{"compound": "NaMg₄AlP₄ (sodium magnesium aluminum phosphide)", "space_group": "C2/m, No. 12", "method": "r2SCAN", "atomic volume [Å^3/atom]": 19.9}
{"compound": "Sr₂ZnO₂Cl₂", "space_group": "I4/mmm, No. 139", "method": "r2SCAN+rVV10", "atomic volume [Å^3/atom]": 17.7}
{"compound": "LiAgCl₂ (lithium silver chloride)", "space_group": "P4/mmm, No. 123", "method": "r2SCAN+rVV10", "atomic volume [Å^3/atom]": 19.5}
{"compound": "Ca₃La₂Ge₃ (calcium lanthanum germanide)", "space_group": "P6₃/mcm, No. 193", "method": "PBE", "atomic volume [Å^3/atom]": 30.1}
{"compound": "NaLaO(OH)₂", "space_group": "P1̄, No. 2", "method": "HSE06", "atomic volume [Å^3/atom]": 11.9}
{"compound": "AgAuI2Cl2", "space_group": "C2/c", "method": "r2SCAN+D4", "atomic volume [Å^3/atom]": 30.2}
{"compound": "CsLaCdTe3", "space_group": "Cmcm", "method": "r2SCAN", "atomic volume [Å^3/atom]": 41.0, "experiment": "volume = 39.28 Å³/atom (293 K, diffraction)"}
{"compound": "MoTe₂O₇", "space_group": "Pmn2₁, No. 31", "method": "r2SCAN+rVV10", "atomic volume [Å^3/atom]": 15.4, "experiment": "MoTe2O7 (P21/c): volume = 14.51 Å³/atom (diffraction)"}
{"compound": "ordered Sr₀.₅Ca₀.₅NbO₃", "space_group": "Pmn2₁, No. 31", "method": "r2SCAN", "atomic volume [Å^3/atom]": 12.7}
{"compound": "NaGeAs", "space_group": "R3m, No. 160", "method": "r2SCAN+rVV10", "atomic volume [Å^3/atom]": 23.1}
{"compound": "manganese metastannate (MnSnO₃)", "space_group": "R3c, No. 161", "method": "r2SCAN+U", "atomic volume [Å^3/atom]": 11.8, "experiment": "MnSnO3 (R-3): volume = 12.02 Å³/atom (diffraction)"}
{"compound": "AgTaS₂ (silver tantalum sulfide)", "space_group": "P6₃/mmc, No. 194", "method": "r2SCAN+rVV10", "atomic volume [Å^3/atom]": 18.6}
{"compound": "PtGeSe", "space_group": "P2₁3, No. 198", "method": "r2SCAN+rVV10", "atomic volume [Å^3/atom]": 18.4, "experiment": "PtGeSe (Pca21): volume = 18.24 Å³/atom (diffraction)"}
{"compound": "RuOsB2", "space_group": "P-3m1", "method": "r2SCAN", "atomic volume [Å^3/atom]": 10.2}
{"compound": "BaGaSbO", "space_group": "P6₃mc, No. 186", "method": "r2SCAN", "atomic volume [Å^3/atom]": 26.1}
{"compound": "Th-Pt-Sn compound ThPtSn", "space_group": "P6₃mc, No. 186", "method": "r2SCAN", "atomic volume [Å^3/atom]": 24.5}
{"compound": "K₂MoS₂ (potassium molybdenum sulfide)", "space_group": "R3̄, No. 148", "method": "r2SCAN", "atomic volume [Å^3/atom]": 25.1}
{"compound": "ScCdP8", "space_group": "P-1", "method": "PBEsol", "atomic volume [Å^3/atom]": 19.4}
{"compound": "Sr-Tl compound SrTl₄", "space_group": "I4/m, No. 87", "method": "PBEsol", "atomic volume [Å^3/atom]": 29.2}
{"compound": "Na-Mg-Pt compound Na₂MgPt₃", "space_group": "R3̄m, No. 166", "method": "r2SCAN", "atomic volume [Å^3/atom]": 18.1}
{"compound": "ScZrH3", "space_group": "R-3m", "method": "r2SCAN", "atomic volume [Å^3/atom]": 10.6}
{"compound": "Li-Ir-In compound Li₂IrIn", "space_group": "F4̄3m, No. 216", "method": "r2SCAN", "atomic volume [Å^3/atom]": 15.3, "experiment": "Li2IrIn (Fm-3m): volume = 17.01 Å³/atom (diffraction)"}
{"compound": "beryllium sulphide (BeS)", "space_group": "P4₂/mnm, No. 136", "method": "HSE06", "atomic volume [Å^3/atom]": 15.0}
{"compound": "strontium nitride chloride (Sr₂NCl)", "space_group": "R3̄m, No. 166", "method": "r2SCAN+rVV10", "atomic volume [Å^3/atom]": 22.7, "experiment": "volume = 22.81 Å³/atom (diffraction)"}
{"compound": "gallium vanadate (GaVO₄)", "space_group": "I4₁md, No. 109", "method": "r2SCAN", "atomic volume [Å^3/atom]": 9.8}
{"compound": "Rb6CdBr8F32", "space_group": "P422", "method": "r2SCAN+rVV10", "atomic volume [Å^3/atom]": 18.2}
{"compound": "LiSrBr₃ (lithium strontium bromide)", "space_group": "Cmcm, No. 63", "method": "r2SCAN+rVV10", "atomic volume [Å^3/atom]": 26.3}
{"compound": "Th2CdTe", "space_group": "Fm-3m", "method": "PBEsol", "atomic volume [Å^3/atom]": 27.4}
{"compound": "Lu₂AsO₄(N₃)", "space_group": "P1̄, No. 2", "method": "r2SCAN+rVV10", "atomic volume [Å^3/atom]": 13.8}
{"compound": "Ca₄NiN₃ (calcium nickel nitride)", "space_group": "Amm2, No. 38", "method": "r2SCAN+rVV10", "atomic volume [Å^3/atom]": 18.3}
{"compound": "RbAs₂F₇", "space_group": "C2, No. 5", "method": "r2SCAN", "atomic volume [Å^3/atom]": 16.6}
{"compound": "CsLiTeO₃", "space_group": "R3m, No. 160", "method": "r2SCANh", "atomic volume [Å^3/atom]": 20.1}